Computed values

YScAg2 [P4/mmm, #123] by r2SCAN+D3(BJ) → average volume per atom 21 A^3/atom
Mg3Cd3Se5Te [P3m1, #156], -1.6% [0001] uniaxial strain by LDA (remark: doubtful: the cell isn't fully relaxed) → average volume per atom 28 A^3/atom
LiZnPSe4 [I-4, #82] by r2SCAN → average volume per atom 25 A^3/atom
Pd3Ag [C2/m, #12] by r2SCAN+D3(BJ) → average volume per atom 15 A^3/atom
TiTaMnNi [F-43m] by PET-MAD-S 1.6 (machine-learned potential) → average volume per atom 14 A^3/atom
Zn2SSe [R3m, #160], +2% (0001) biaxial strain by optB88-vdW → average volume per atom 23 A^3/atom
Ba2MgS2BrCl [I4mm] by PBEsol → average volume per atom 28 A^3/atom
YbCo2 [Fd-3m, #227] by SOGGA (remark: doubtful) → average volume per atom 13 A^3/atom; vs lab value: volume 15.04 Å³/atom (diffraction)
TiTe3 [P21/m, #11] by r2SCAN+D3(BJ) → average volume per atom 27 A^3/atom
AuGa [P-6m2, #187] by r2SCAN → average volume per atom 19 A^3/atom; vs lab value: AuGa (Pnma): volume 17.14 Å³/atom (diffraction)
Zr2CO [R3m] by r2SCAN → average volume per atom 13 A^3/atom
Be2SeTe [I-42d, #122], +2.25% (100) biaxial strain by MACE-MPA-0+D3(BJ) (machine-learned potential) → average volume per atom 20 A^3/atom